Calculated properties

[r2SCAN] orthorhombic LuInO3 [Ibca, No. 73], temperature: 300: lattice thermal conductivity κL in the c direction at 300 K from the phonon BTE with the r2SCAN functional = 9.72 W/(m·K)
[r2SCAN+rVV10] orthorhombic InAsSe [Pbam, No. 55], temperature: 300: lattice thermal conductivity κL in the c direction at 300 K from the phonon BTE with the r2SCAN functional = 10.75 W/(m·K)
[r2SCAN] Mg3ZnS4 [P-43m]: lattice thermal conductivity κL in the c direction at 300 K from the phonon BTE with the r2SCAN functional = 17.73 W/(m·K)
[r2SCAN] CaTe [F-43m], temperature: 300: lattice thermal conductivity κL in the c direction at 300 K from the phonon BTE with the r2SCAN functional = 3.90 W/(m·K)
[r2SCAN+rVV10] CuGaSnS4 [Imma], temperature: 300: lattice thermal conductivity κL in the c direction at 300 K from the phonon BTE with the r2SCAN functional = 5.43 W/(m·K)
[r2SCAN] tetragonal ordered CuGa0.5Al0.5Te2 [I-4, No. 82], temperature: 300: lattice thermal conductivity κL in the c direction at 300 K from the phonon BTE with the r2SCAN functional = 10.99 W/(m·K)
[r2SCAN+rVV10] orthorhombic CdGaSbTe [Pmn2_1, No. 31], temperature: 300: lattice thermal conductivity κL in the c direction at 300 K from the phonon BTE with the r2SCAN functional = 5.20 W/(m·K)
[r2SCAN+rVV10] orthorhombic In3AsP2 [Imm2, No. 44], temperature: 300: lattice thermal conductivity κL in the c direction at 300 K from the phonon BTE with the r2SCAN functional = 38.07 W/(m·K)
[r2SCAN] orthorhombic La6BO6N3 [Cmc2_1, No. 36], temperature: 300: lattice thermal conductivity κL in the c direction at 300 K from the phonon BTE with the r2SCAN functional = 1.68 W/(m·K)
[r2SCAN] InNb3O9 [Cc], temperature: 300: lattice thermal conductivity κL in the c direction at 300 K from the phonon BTE with the r2SCAN functional = 4.64 W/(m·K)
[r2SCAN+rVV10] tetragonal ordered AgCd0.5Zn1.5GaS4 [P-4, No. 81], temperature: 300: lattice thermal conductivity κL in the c direction at 300 K from the phonon BTE with the r2SCAN functional = 2.41 W/(m·K)
[r2SCAN+rVV10] tetragonal ordered Mg0.8Cd0.2Se [I-4, No. 82], temperature: 300: lattice thermal conductivity κL in the c direction at 300 K from the phonon BTE with the r2SCAN functional = 6.47 W/(m·K)
[r2SCAN] monoclinic Zn2Ge3O8 [C2/m, No. 12], temperature: 300: lattice thermal conductivity κL in the c direction at 300 K from the phonon BTE with the r2SCAN functional = 17.01 W/(m·K)
[r2SCAN+rVV10] BeAl2SiN4 [Pc], temperature: 300: lattice thermal conductivity κL in the c direction at 300 K from the phonon BTE with the r2SCAN functional = 125.91 W/(m·K)
[r2SCAN] chalcopyrite CuGaTe2 [I-42d], temperature: 300: lattice thermal conductivity κL in the c direction at 300 K from the phonon BTE with the r2SCAN functional = 11.88 W/(m·K) [experimental value: thermal conductivity 7.4 W/(m K) (300 K)]
[r2SCAN] orthorhombic MgAl2GeN4 [Pmn2_1, No. 31], temperature: 300: lattice thermal conductivity κL in the c direction at 300 K from the phonon BTE with the r2SCAN functional = 91.76 W/(m·K)
[r2SCAN] trigonal ZnInON [P3m1, No. 156], temperature: 300: lattice thermal conductivity κL in the c direction at 300 K from the phonon BTE with the r2SCAN functional = 25.17 W/(m·K)
[r2SCAN] monoclinic copper germanium sulphide, temperature: 300: lattice thermal conductivity κL in the c direction at 300 K from the phonon BTE with the r2SCAN functional = 6.11 W/(m·K) [experimental value: thermal conductivity 1.2 W/(m K) (polycrystal, 298 K)]
[r2SCAN+rVV10] monoclinic Cd3Te2Se [Cc, No. 9], temperature: 300: lattice thermal conductivity κL in the c direction at 300 K from the phonon BTE with the r2SCAN functional = 3.60 W/(m·K)
[r2SCAN] antifluorite Mg2Ge [Fm-3m]: lattice thermal conductivity κL in the c direction at 300 K from the phonon BTE with the r2SCAN functional = 10.14 W/(m·K) [experimental value: thermal conductivity 6.6 W/(m K) (300 K)]
[r2SCAN] chalcopyrite copper aluminium ditelluride, temperature: 300: lattice thermal conductivity κL in the c direction at 300 K from the phonon BTE with the r2SCAN functional = 9.68 W/(m·K) [experimental value: thermal conductivity 0.032 W/(cm K), or 3.2 W/(m K) (chalcopyrite)]
[r2SCAN+rVV10] tetragonal AgCuZnSiTe4 [I-4, No. 82], temperature: 300: lattice thermal conductivity κL in the c direction at 300 K from the phonon BTE with the r2SCAN functional = 3.01 W/(m·K)
[r2SCAN] monoclinic Hf2ZrN4 [C2/m, No. 12], temperature: 300: lattice thermal conductivity κL in the c direction at 300 K from the phonon BTE with the r2SCAN functional = 10.88 W/(m·K)
[r2SCAN] cubic La2Pt2O7 [Fd-3m, No. 227], temperature: 300: lattice thermal conductivity κL in the c direction at 300 K from the phonon BTE with the r2SCAN functional = 12.40 W/(m·K)